DFT results

We ran PBEsol on Na3LuCl6 (R-3) and found that its elastic constant C13 is 17.97 GPa, its elastic constant C33 is 38.08 GPa, its elastic constant C44 is 12.40 GPa, its VRH Poisson's ratio is 0.309, its polycrystalline longitudinal sound velocity is 3.486 km s⁻¹ and its transverse acoustic velocity vT in polycrystalline form is 1.833 km s⁻¹.

When AlB4N5 (I-4m2) (-1% biaxial strain in the (100) plane) is calculated with PBEsol, the CBM effective mass is 0.50 m0.

We ran PBEsol on Co3GeSi (Cmcm) (-0.8% biaxial strain in the (001) plane) and found that its N(E) within ~0.2 eV of EF is 0.556 states/eV per atom, its degree of spin polarisation around EF is -5.17 %, its maximum local spin moment is 0.604 μB, its strain energy per atom is 1.591 meV per atom and its mean biaxial stress (tension positive) is -2.652 GPa.

When NaLiZnS2 (P3m1) is calculated with HSE06, the CBM effective mass is 0.23 m0.

We ran r²SCAN+D3(BJ)-ATM on GeH3Cl (Cmc2_1) (at 1 GPa) and found that its CBM effective mass is 0.53 m0.

We ran PBEsol on CoNi2Cu3Al6 (Pm) (+1.5% biaxial strain in the (001) plane) and found that its net spin moment is 0.0 μB/atom.

We ran PET-OMat-S (machine-learned potential) on Ge7Si2C (R3m) and found that its ΔHf is 0.3 eV/atom.

When Ca2Pt2GaSn3 (Cm) (at 0.5 GPa) is calculated with r²SCAN, the volume is 22 Å^3/atom.

When CsNa2AsSe4 (I-42m) is calculated with r²SCAN, the elastic constant C13 is 11.60 GPa, the elastic constant C33 is 24.15 GPa, the elastic constant C44 is 6.15 GPa, the VRH Poisson's ratio is 0.318, the polycrystalline longitudinal sound velocity is 2.900 km s⁻¹ and the transverse acoustic velocity vT in polycrystalline form is 1.497 km s⁻¹.

When Ag2Cr2SnS6 (C2/m) (C2/m order with 33% unlike pairs) is calculated with r²SCAN (remark: doubtful: the cells may differ in a second way, such as a distortion that only some of them made, so their differences needn't come from the stated change), the calculated density is 4.636 g/cm³, the ⟨dNN⟩ is 2.433 angstrom, the unit-cell parameter c is 13.68 angstrom and the interaxial angle β in the conventional cell is 98.68 °.

We ran r²SCANh on HfSn2TiS8 (C2/m) (+3.6% biaxial strain in the (001) plane, other dimensions held) and found that its theoretical minimum direct band gap is 0.771 eV.

When In2GaAs3 (C2/m) (at 2 GPa) is calculated with PBEsol, the N(E) within ~0.4 eV of EF is 0.320 states/eV per atom.

We ran PBEsol on CsAgAu2Se2 (C2/m) (-1.6% biaxial strain in the (001) plane) and found that its reciprocal of the direction-averaged inverse hole effective mass is 0.407 m0, its strain energy per atom is 1.046 meV per atom and its mean biaxial stress (tension positive) is -0.352 GPa.

We ran HSE06 on CaInVF6 (P312) (+1% uniaxial strain along [0001]) and found that its theoretical electronic band gap is 3.4 eV.

We ran mTASK on WMoO6 (R3m) (-0.5% biaxial strain in the (0001) plane) and found that its CBM effective mass is 0.84 m0.

When Pd5ZnBi (P4/mmm) (+2% biaxial strain in the (001) plane) is calculated with LDA (remark: doubtful), the N(E) within ~0.2 eV of EF is 0.603 states/eV per atom.

We ran HSE06 on L12 Ni3Sn (Pm-3m) (+2.4% uniaxial strain along [001]) and found that its theoretical electronic band gap is 0.0 eV. In experiments on unstrained Ni3Sn (P63/mmc), the band gap is 0 eV (metallic, no gap).

We ran rev-vdW-DF2 on MnCoAs3 (Cmmm) and found that its N(E) within ~0.2 eV of EF is 0.554 states/eV per atom, its degree of spin polarisation around EF is -32.73 % and its maximum local spin moment is 3.127 μB.

We ran PBEsol on SrCa2Te3 (C2/m) (C2/m order) and found that its reciprocal of the direction-averaged inverse hole effective mass is 0.309 m0 and its total energy with respect to the Immm-ordered phase is -2.784 meV per atom.

When chalcopyrite CuGaTe2 (+1.5% uniaxial strain along [100]) is calculated with optB88-vdW, the CBM effective mass is 0.04 m0.

When Ti3V3MoNi (R-3) is calculated with PBEsol, the elastic constant C33 is 196.2 GPa, the elastic constant C44 is 44.66 GPa, the VRH Poisson's ratio is 0.408, the polycrystalline longitudinal sound velocity is 5.715 km s⁻¹, the transverse acoustic velocity vT in polycrystalline form is 2.257 km s⁻¹ and the elastic-constant Debye temperature TD is 315.2 K.

When InSe (C2/m) (-0.5% biaxial strain in the (100) plane) is calculated with r²SCANh (remark: doubtful: the k-points may have missed a band edge, or a crossing of bands), the theoretical minimum direct band gap is 2.234 eV. When unstrained InSe (rhombohedral, R3m) is measured, the smallest direct gap is 1.35 eV.

When Hf2ZrSiC4 (P3m1) (P3m1 order with 40% unlike pairs) is calculated with r²SCAN, the relative energy vs. the P3m1 ordering with 20% heteroatomic pairs is 2.167 meV per atom.

When Ni6Ga2In (C2/m) is calculated with PET-OMat-S (machine-learned potential) (remark: without LO-TO splitting), the highest-frequency Γ mode without LO–TO splitting is 251 cm-1.

We ran PBEsol on PbOsF6 (R-3) and found that its N(E) within ~0.2 eV of EF is 0.890 states/eV per atom, its degree of spin polarisation around EF is -100 %, its elastic constant C11 is 51.42 GPa, its elastic constant C12 is 34.97 GPa, its elastic constant C13 is 23.41 GPa and its elastic constant C33 is 106.2 GPa.

When C54 RuAl2 is calculated with r²SCAN+SOC, the volume is 14 Å^3/atom.

We ran PBEsol on Mo3Si4Ge2 (C2) and found that its ΔHf is -0.4 eV/atom.

We ran LDA on Ce2HfO6 (P-3m1) (-1% uniaxial strain along [0001]) and found that its reciprocal of the direction-averaged inverse hole effective mass is 1.684 m0, its strain energy per atom is 0.817 meV per atom and its uniaxial tensile stress (negative in compression) is -2.020 GPa.

We ran rVV10 on C2H18HgN2O12S2 (P-1) (at 1 GPa) (remark: doubtful: the cell isn't fully relaxed) and found that its theoretical minimum direct band gap is 3.327 eV.

When WTa2Si2C5 (R3m) is calculated with HSE06, the N(E) within ~0.2 eV of EF is 0.285 states/eV per atom.

When Mo4Te7Se (Cm) is calculated with rev-vdW-DF2 (remark: doubtful), the CBM effective mass is 0.53 m0.

We ran N12 on Nb2MoGe2Si4 (C2) (at 6 GPa) and found that its N(E) within ~0.2 eV of EF is 0.346 states/eV per atom.